First-principles data

Crystal & Symmetry & System & experiment & Theory & Remark & Result \\
\hline
SrAg$_{2}$Al$_{2}$ & P4/nmm & - & - & DFT (r2SCAN) & doubtful & density of states within about 0.2 eV of the Fermi level 0.478 states/eV per atom \\
RuB & P-6m2 & +0.8% uniaxial strain along [11-20] & - & DFT (r2SCAN) & - & volume 10.1 Å³ per atom \\
AlBiS & Cmc21 & -3% biaxial strain in the (001) plane & - & SCAN & - & volume 26.2 Å³ per atom \\
TlSeS & P21/c & at 1.5 GPa & - & rev-vdW-DF2 & - & computed band gap 0.35 eV \\
CsMg$_{3}$CdAs$_{3}$ & Pmm2 & - & - & r²SCAN+D3(BJ) & - & energy of formation -0.71 eV per atom \\
InSb$_{5}$Te$_{9}$ & P3m1 & - & - & PET-OMAD-S+D3(BJ) (machine-learned potential) & - & volume 29.4 Å³ per atom \\
Sr$_{4}$Hf$_{3}$O$_{10}$ & I4/mmm & - & - & MGGAC & - & mean electron mass 0.51 electron masses \\
Zr$_{4}$Ag & C2/m & - & - & DFT (r2SCAN) & - & lattice constant a 11.09 Å; lattice constant b 3.264 Å; lattice constant c 7.823 Å; density 7.137 g/cm³; mean distance to the nearest neighbour 2.983 Å; β of the conventional cell 129.0 ° \\
chalcopyrite CuAlS$_{2}$ & I$\bar{4}$2d & -1% isotropic strain within the (001) plane & unstrained CuAlS2 (I-42d): volume 18.38 Å³/atom (diffraction) & DFT-PBEsol & - & volume 17.9 Å³ per atom \\
Zr$_{2}$TiCo$_{3}$Cu$_{6}$ & Cmcm & - & - & hybrid DFT (HSE06) & doubtful: it includes the strain energy of another functional's geometry & energy relative to the Fmmm order -1.428 meV/atom \\
YGaI2Cl2 & P-1 & -1% biaxial strain in the (001) plane & - & hybrid DFT (HSE06) & doubtful & mean electron mass 1.35 electron masses \\
Al$_{3}$GaP$_{4}$S$_{12}$Se$_{4}$ & P1 & -1% isotropic strain within the (001) plane & - & PET-MAD-S 1.6 (machine-learned potential) & - & volume 23.7 Å³ per atom \\
CoAg & R-3m & -0.8% biaxial strain in the (0001) plane & - & SevenNet-0 (machine-learned potential) & - & volume 14.4 Å³ per atom \\
TaNb$_{4}$Mo$_{5}$ & P4/mmm & - & - & DFT-PBEsol & doubtful & density of states within about 0.2 eV of the Fermi level 0.650 states/eV per atom \\
Ta$_{2}$Nb$_{2}$CN & P3m1 & - & - & PET-OMAD-S (machine-learned potential) & - & shear modulus (Hill average) 83.00 GPa; Young's modulus (Hill average) 222.0 GPa; elastic constant C11 385.0 GPa; elastic constant C12 122.4 GPa; elastic constant C13 162.1 GPa; elastic constant C33 383.0 GPa \\
Cu5Sn & R32 & - & - & DFT-PBEsol & - & density of states within about 0.2 eV of the Fermi level 0.280 states/eV per atom \\
C17H10N5O8S4 & P-1 & - & - & PBEsol+D3(BJ) & doubtful & hole mass (harmonic mean over directions) 2.986 m_e \\
HgN6 & P21/c & +0.75% biaxial strain in the (100) plane & - & HSE06+D3(BJ) & - & computed band gap 3.63 eV \\
Zr$_{4}$SnC$_{2}$Se & P$\bar{6}$m2 & -2.25% biaxial strain in (0001), no Poisson relaxation & - & HSE03 & - & density of states within about 0.2 eV of the Fermi level 0.307 states/eV per atom \\
Kr & Fm$\bar{3}$m & - & Kr (solid, Fm-3m): band gap 11.6 eV (single crystal) & HLE16 & - & computed smallest direct gap 9.748 eV \\
stillwellite-type PbBPO$_{5}$ & - & at 6 gigapascals & - & r²SCANh & - & computed smallest direct gap 6.206 eV \\
M-Nb2O5 & I4/mmm & +2% uniaxial strain along [110] & unstrained Nb2O5 (orthorhombic, Pbam): band gap 3.5 eV & r²SCAN+SOC & - & computed smallest direct gap 2.504 eV \\
PtS & P4$_{2}$/m & +1% isotropic strain within the (100) plane & - & PET-OMAD-S (machine-learned potential) & - & energy relative to the unstrained cell 2.180 meV/atom; mean in-plane stress, positive in tension 2.039 GPa \\
Na$_{2}$TlNbO$_{4}$ & I$\bar{4}$2m & +1% isotropic strain within the (110) plane & - & HSE06+BSE & - & binding energy of the lowest direct exciton 0.656 eV; energy of the lowest bright exciton 4.039 eV; refractive index at 589 nm with excitons 2.169 \\
ZnSnGePAs & P1 & +1% isotropic strain within the (001) plane & - & HSE03+SOC & - & computed band gap 0.37 eV \\
Ba$_{2}$Pd$_{3}$O$_{5}$ & Cmmm & at 20 gigapascals & - & DFT (r2SCAN) & - & density of states within about 0.2 eV of the Fermi level 0.466 states/eV per atom \\
alpha-BaCu$_{2}$Se$_{2}$ & - & -1.5% isotropic strain within the (001) plane & unstrained BaCu2Se2 (Pnma): band gap 1.8 eV (powder, 295 K, diffuse reflectance) & evGW@r²SCAN & - & computed smallest direct gap 1.300 eV; median energy of the optical transitions 4.723 eV \\
Sb$_{7}$GaP$_{2}$As$_{6}$ & Pmm2 & - & - & PET-MAD-S 1.6 (machine-learned potential) & doubtful: it relaxed to a cell whose proportions differ from the given one's by over 8% & energy of formation 0.21 eV per atom \\
In$_{4}$Ga$_{2}$P$_{3}$As$_{3}$ & P3m1 & - & - & optB88-vdW & doubtful: it includes the strain energy of another functional's geometry & energy of formation -0.23 eV per atom \\
MnFe$_{8}$Pd$_{2}$Ni & Pmm2 & -1.2% [001] uniaxial strain & - & HISS & - & net moment 2.46 μB per atom \\
InGaS$_{3}$ & Cmc2$_{1}$ & -1.2% isotropic strain within the (010) plane & - & r²SCAN+D3(BJ) & - & volume 21.9 Å³ per atom \\
Pt$_{2}$NiAl$_{4}$ & R$\bar{3}$m & - & - & hybrid DFT (HSE06) & - & computed band gap 0.00 eV \\